Ti3HfB4C2 in #160 | phonons alone in r2SCAN, at 300 K | r2SCAN electron mean free path at 300 K: 37.5 nm
Sc4CaB4ON2 in #156 | r2SCAN | density ρ: 3.84 g/cm³ | E_compound − E_competing phases: 53 meV/atom | cohesion energy: 6.28 eV atom⁻¹
BiTmO3 in #161 | HSE06 | volume per atom: 15.7 Å³/atom
Ba2FeSbO6 in Fm-3m | r2SCAN+U | bulk modulus: 157 GPa
SnCuF6 in #2 | r2SCAN+U | volume per atom: 13.1 Å³/atom [observed: volume 13.44 Å³/atom (diffraction)]
MoTi2C2N in #194, spin-orbit: if heavy | r2SCAN with the coupling to phonons | r2SCAN electronic specific heat coefficient γ, including any spin-orbit correction: 14.38 mJ/(mol K²)
ZnNaP in #129 | r2SCAN | high-frequency dielectric constant ε_∞ (r2SCAN): 7.86
(21-31)-oriented Hf4Rb4Ge3O16 surface in #160 | r2SCAN | surface energy per unit area: 0.62 J/m²